Computed values

ordered W0.5Mo0.5S2 (space group P-6m2, no. 187) by r2SCAN meta-GGA → electron effective mass 0.55 mₑ
Th3P4-type Zr3N4 by DFT-LDA → computed E_g (direct) 0.757 eV; vs observed: band gap 1.6 eV (cubic (c-Zr3N4))
HfZrO4 (space group R-3m) by r2SCAN meta-GGA → average volume per atom 10.8 Å^3/atom
Zr3NbN4 (space group Cmmm, no. 65), +2.25% shear strain between [001] and [010] by PET-MAD-S 1.6 (machine-learned potential) → energy difference ΔE with respect to the unstrained lattice 1.389 meV/atom, tangential stress 1.662 GPa
Ir2Co3Ni (space group C2/m, no. 12), +1.2% uniaxial strain along [001] by DFT (PBEsol) → lattice constant a 10.92 Å, cell parameter along the b axis 2.591 Å, unit cell dimension c 5.164 Å, density ρ 14.46 g/cm³, ⟨d_NN⟩ 2.514 Å, shortest bond length from Ir to its first coordination sphere 2.515 Å
RbGaH4 (space group I-4m2) by MACE-MPA-0+D3(BJ) (machine-learned potential) → average volume per atom 16.6 Å^3/atom
Cd3Hg2S3Se2 (space group R3m) by DFT (PBE) → lowest q = 0 optical phonon frequency ν_opt (minus sign if imaginary) 18.99 cm-1
cubic ZnS, -3.6% biaxial strain in the (001) plane by Stillinger-Weber (force field) (remark: without LO-TO splitting) → ω_max(Γ) 480 cm-1; vs observed: unstrained ZnS (F-43m): highest zone-centre phonon 277 cm⁻¹ (Raman scattering at room temperature)
Pb3SSe2 (space group Immm, no. 71) by DFT (PBE) → lattice constant a 4.344 Å, cell parameter along the b axis 6.156 Å, unit cell dimension c 13.04 Å, density ρ 7.728 g/cm³, ⟨d_NN⟩ 3.047 Å, shortest bond length from S to its first coordination sphere 3.015 Å
MgTiSe3 (space group Cm, no. 8) by r2SCAN meta-GGA → average volume per atom 23.0 Å^3/atom
2H-CuAlO2 (space group P6_3/mmc, no. 194), -1.5% uniaxial strain along [0001] by rigid-ion Morse (force field) → average volume per atom 9.7 Å^3/atom; vs observed: unstrained CuAlO2 (P63/mmc): volume 9.99 Å³/atom (diffraction)
MoTe2, 2D slab, -1.6% uniaxial strain in its plane, at right angles to a shortest lattice vector by CHGNet 0.3.0+D3(BJ) (machine-learned potential) (remark: without LO-TO splitting) → ω_max(Γ) 246 cm-1